DFT results

Within optB88-vdW, inverse perovskite LiBaF3 is found to have a lowest q = 0 optical phonon frequency ν_opt (minus sign if imaginary) of 150.3 cm⁻¹. Within r²SCAN, tetragonal CsLiAu2Cl6 (space group I-4m2) (at 4.5 GPa) (remark: doubtful) is found to have a theoretical E_gap of 0.0 eV. orthorhombic PtPdCo2 (space group Pmmm) was studied in WC, where its total magnetic moment per atom equals 1.1 Bohr magnetons per atom. wurtzite GaP (space group P63mc) (+0.75% biaxial strain in the (0001) plane) was studied in r²SCAN (remark: without LO-TO splitting), where its highest phonon wavenumber at q = 0 (without LO–TO splitting) equals 372 cm⁻¹. Experimentally, unstrained GaP (zinc blende, F-43m) has a highest zone-centre phonon of 367 cm⁻¹ (Raman spectroscopy). tetragonal BaTiO3 (space group P4mm) (-0.75% biaxial strain in the (001) plane) was studied in PBEsol, where its V/N equals 13 Å3/atom. Experimentally, unstrained BaTiO3 (P4mm) has a volume of 12.86 Å³/atom (diffraction). rhombohedral BiInSe2Te (space group R3m) was studied in LDA, where its heat of formation equals -0.3 eV atom⁻¹. trigonal GaBiO4 (space group P3_121) was studied in LDA, where its electron effective mass equals 0.39 mₑ. L10 PdZn (space group P4/mmm) was studied in rVV10, where its density of electronic states g(E) within roughly 0.2 eV on either side of the Fermi level equals 0.225 states/eV per atom and its mean carrier speed at the Fermi energy equals 11.03 10⁵ m/s. orthorhombic CuGaPCl (space group I2_12_12_1) (+1% biaxial strain in the (100) plane) was studied in PET-OMAD-S+D3(BJ) (machine-learned potential), where its V/N equals 20 Å3/atom. monoclinic Sr2MgB2Se6 (space group C2/m) was studied in r²SCAN, where its theoretical lowest direct bandgap equals 1.550 eV. Within PET-MAD-S 1.6 (machine-learned potential), tetragonal RbLiPb2Cl6 (space group P4/mmm) is found to have a heat of formation of -1.5 eV atom⁻¹. Within non-SCC DFTB (tight binding), 24R-SiC (space group R3m) (-1.2% uniaxial strain along [1-100]) is found to have a strain-induced change in total energy of 2.165 meV per atom and a stress along the uniaxial loading direction (positive for tension) of -5.553 GPa.